[DFT (PBEsol)] Ag1 Cs1 O3 Sn2 (C2, No. 5): bulk modulus = 18 GPa
[DFT (PBEsol)] AuCu2PSe4 (I-42m), on the lattice of AgCu2PSe4 (remark: without LO-TO splitting): highest zone-center phonon frequency = 343 cm-1
[HSE06 hybrid DFT] Pt1 S1 (P4_2/mmc, No. 131), -1.5% uniaxial strain along [100]: calculated band gap = 1.59 eV; vs experimental value: unstrained Pt1 S1 (P42/mmc): optical gap 1.4 eV (at an unstated temperature, by diffuse reflectance)
[GLLB-SC] F2 I1 K1 (P6_3/mmc, No. 194): calculated band gap = 3.64 eV